Experiment gives Cr23C6 (Fm-3m) a volume of 10.41 Å³/atom (diffraction).
Q: What does HSE06 give for Cr23C6 (Fm-3m)?
A: The volume is 12.0 Å³ per atom.

Measurements on MnPSe3 (R-3) find a band gap of 2.27 eV (rhombohedral van der Waals layered, optical absorption).
Q: What does HSE06+D3 give for MnPSe3 (R-3) (remark: D3 may have made this false)?
A: The computed least direct gap is 2.43 eV.

Task: estimate the GGA-PBEsol result for Pd(IO3)2 (Pbca).
Answer: energy of formation -0.35 eV per atom

In the lab, Sn3N4 (Fd-3m) shows a band gap of 1.6 eV (powder, soft X-ray absorption and emission spectroscopy).
Q: What does HISS give for spinel Sn3N4 (Fd-3m) (on the r2SCAN structure)?
A: The computed band gap is 2.43 eV.

Task: estimate the PBE0 result for delafossite LaCuO2 (R-3m).
Answer: energy of formation -2.46 eV per atom

Q: What does r2SCAN+rVV10 give for D8m Cr5Si3 (remark: in its own antiferromagnetic order)?
A: The net moment is 0.00 μB per atom.

Q: What does G0W0 from r2SCAN, plus r2SCAN's shift by spin-orbit coupling give for Li2WO3(TeO3) (P21/c) (on the r2SCAN structure)?
A: The computed band gap is 5.67 eV.

Task: estimate the r2SCAN+rVV10 result for CsTi3Bi5 (P6/mmm).
Answer: volume 30.2 Å³ per atom

As measured, Al2O3 (R-3c) has a = 4.758, c = 12.991 Å (sapphire, 298 K).
Q: What does r2SCANh give for sapphire (Al2O3)?
A: The lattice constant a is 4.745 Å and the lattice constant c is 12.960 Å.

Experiment gives CaTiO3 (perovskite, Pnma) a formation enthalpy of -397 kcal/mol (298 K).
Task: estimate the rVV10 result for cubic perovskite CaTiO3.
Answer: energy of formation -3.31 eV per atom

Measurements on YbSe (Fm-3m) find a = 5.93 Å.
Q: What does r2SCAN0 give for rock-salt YbSe (Fm-3m)?
A: The lattice constant a is 5.941 Å.

Experiment gives Cs2ZnGe3S8 (P21/c) a volume of 27.55 Å³/atom (293 K, diffraction).
Task: estimate the B3LYP result for Cs2ZnGe3S8 (P21/c) (remark: it relaxed far from the starting structure).
Answer: volume 32.7 Å³ per atom

Task: estimate the GGA-PBE result for orthorhombic Fe7C3 (Pnma).
Answer: isotropic shear modulus 96.6 GPa, isotropic Young's modulus 256 GPa, isotropic Poisson's ratio 0.325, elastic constant C11 363 GPa, elastic constant C12 170 GPa and elastic constant C13 172 GPa

As measured, InAs (F-43m) has a shear modulus of 30.5 GPa (isotropic average), a Young's modulus of 74 GPa, a Poisson's ratio of 0.3, a C11 of 83.3 GPa (cubic, 298 K) and a C12 of 45.3 GPa (single crystal, 300 K).
Task: estimate the rVV10 result for zinc-blende InAs (F-43m).
Answer: isotropic shear modulus 23.3 GPa, isotropic Young's modulus 60.1 GPa, isotropic Poisson's ratio 0.290, elastic constant C11 67.6 GPa, elastic constant C12 37.7 GPa and elastic constant C13 37.7 GPa

In the lab, TbMnO3 (Pnma) shows a static permittivity of 17.66 (single crystal, along b, 300 K, infrared reflectivity).
Q: What does PBE0 give for TbMnO3 (Pnma)?
A: The static permittivity is 17.4.

In the lab, La4InSbS9 (P41212) shows a volume of 24.90 Å³/atom (293 K, diffraction).
Task: estimate the r2SCANh result for La4InSbS9 (P4_12_12).
Answer: volume 25.4 Å³ per atom

In experiments on Li2ZnGe (F-43m), the volume is 14.28 Å³/atom (diffraction).
Q: What does BLYP give for Li2ZnGe (F-43m)?
A: The volume is 15.5 Å³ per atom.

Task: estimate the r²SCAN result for Sr2Bi2O5 (Pnma).
Answer: volume 19.0 Å³ per atom

Experimentally, Fe3Al2Si3O12 (Ia-3d) has a bulk modulus of 169 GPa (garnet, adiabatic).
Q: What does r2SCAN+U give for almandine garnet Fe3Al2Si3O12?
A: The bulk modulus is 180 GPa.

Task: estimate the GGA-PBE result for LiEuPSe4 (Ama2).
Answer: spin moment of Eu 6.78 μB

Task: estimate the BEEF-vdW result for Cr2AlC MAX phase.
Answer: spin moment of Cr 0.74 μB and spin moment of C 0.04 μB

Q: What does r2SCANh give for RbClO3 (R3m)?
A: The highest phonon at Γ with LO-TO splitting is 1053 cm⁻¹.

Q: What does HSE06 give for Zr2Co (I4/mcm)?
A: The spin moment of Zr is 0.00 μB and the spin moment of Co is 1.66 μB.

As measured, Th3N4 (R-3m) has a formation enthalpy of -309.6 kcal/mol (298 K, reaction bomb calorimetry).
Task: estimate the LAK result for Th3N4 (R-3m).
Answer: energy of formation -1.83 eV per atom

Task: estimate the vdW-DF2 result for Ti2InC MAX phase (remark: without LO-TO splitting).
Answer: top optical phonon 567 cm⁻¹

Task: estimate the r2SCAN+rVV10 with independent particles and HSE06's gap, where absorption reaches 1 per μm result for gamma-CsPbI3 (Pnma) (using the r2SCAN-rVV10 relaxed structure).
Answer: computed optical gap 2.40 eV

As measured, K3B6O10Br (R3m) has a = 10.115, c = 8.859 Å (single crystal).
Task: estimate the BEEF-vdW result for K3B6O10Br (R3m).
Answer: lattice constant a 10.240 Å and lattice constant c 9.053 Å

Task: estimate the rVV10 result for LiSrBO3 (P21/c).
Answer: energy of formation -2.82 eV per atom

Experiment gives CuSe (P63/mmc) a formation enthalpy of -40 kJ/mol (hexagonal).
Q: What does rev-vdW-DF2 give for klockmannite CuSe (P6_3/mmc)?
A: The energy of formation is -0.11 eV per atom.

Task: estimate the r2SCAN+rVV10 result for type-II clathrate Na3Si17.
Answer: cohesive energy 4.27 eV per atom

Task: estimate the OFR2 result for chalcopyrite CuAlS2.
Answer: energy of formation -0.87 eV per atom

Q: What does r2SCAN+D4 give for EuZn2P2 (P-3m1)?
A: The energy of formation is -0.87 eV per atom.